Simulation summary

Sc2FeCo3 in R-3m, no. 166 was studied in DFT-LDA (remark: doubtful), where its formation enthalpy equals -0.42 eV atom⁻¹.

Ti3VCrN5 in R3m was studied in AM05, where its net spin moment equals 0.20 μB/atom.

HfZrSe10 in Amm2, no. 38 (-3.6% biaxial strain in the (001) plane) was studied in optPBE-vdW, where its strain energy equals 27.44 meV per atom and its avg. in-plane stress (+ = tension) equals -4.686 GPa.

Ba2Ag2Pd2Sb3 in I-4m2 was studied in vdW-DF2, where its D(E) averaged from about 0.2 eV below to about 0.2 eV above EF equals 0.217 states/eV per atom.

Within r2SCAN meta-GGA, PuRh3 in Pm-3m, no. 221 (+3% biaxial strain in the (110) plane) is found to have a V/N of 16.2 Å^3/atom. Experimentally, unstrained PuRh3 (Pm-3m) has a volume of 16.11 Å³/atom (diffraction).

Within PET-OMAD-S (machine-learned potential), La2AsSb in R-3m, no. 166 is found to have a V/N of 31.4 Å^3/atom.

Within PET-OMat-S (machine-learned potential), Ni4Co4Si3Ge in Pm, no. 6 is found to have a V/N of 11.0 Å^3/atom.

TaCo5 in P-62m was studied in r2SCAN meta-GGA, where its D(E) averaged from about 0.2 eV below to about 0.2 eV above EF equals 0.953 states/eV per atom, its spin polarisation of the electronic states near the Fermi level equals -43.30 % and its largest on-site spin moment equals 1.461 μ_B.

R-Nb2O5 in C2/m (+1.5% biaxial strain in the (100) plane) was studied in r2SCAN meta-GGA, where its directionally averaged hole effective mass (harmonic mean) equals 1.987 m0.

Cr6AlSi in P4/mmm, no. 123 was studied in DFT-LDA (remark: doubtful: it includes the strain energy of another functional's geometry), where its formation enthalpy equals 0.07 eV atom⁻¹.

Within r2SCAN meta-GGA, PdTe2 in P-3m1 (+2.25% shear strain between [0001] and [1-100]) is found to have a calculated bandgap energy of 0.00 eV. Experimentally, unstrained PdTe2 (C6, P-3m1) has a band gap of 0 eV (a metal, no gap).

Within r2SCAN meta-GGA, RhAu in I41/amd, no. 141 (on the lattice of RhNi) is found to have a D(E) averaged from about 0.2 eV below to about 0.2 eV above EF of 1.310 states/eV per atom and a mean Fermi speed of 3.293 10⁵ m/s.

WZ gallium monoarsenide (+5.4% shear strain between [0001] and [1-100]) was studied in r2SCAN meta-GGA, where its E_onset (α = 10 μm⁻¹) equals 2.365 eV, its R(589 nm) equals 34.97 %, its index of refraction n for 589 nm light equals 3.876, its 589 nm extinction coefficient equals 0.254, its index of refraction n for 193 nm light equals 1.361 and its 193 nm extinction coefficient equals 2.836. As measured, unstrained GaAs (cubic -43m, F-43m) has a refractive index of 3.6.

Ag2MgSiS4 in Pmn21, no. 31 was studied in PET-OMAD-S (machine-learned potential), where its lowest zone-center optical phonon frequency (negative if imaginary) equals 34.27 cm⁻¹.

Within DFT (PBEsol), Co2Cu3 in R-3m, no. 166 (remark: without LO-TO splitting) is found to have a highest optical phonon frequency at Γ of 312 cm⁻¹.

Within PET-OMAD-S (machine-learned potential), Ag3TlGa2S6 in I-4, no. 82 is found to have a bulk modulus B0 of 63 GPa.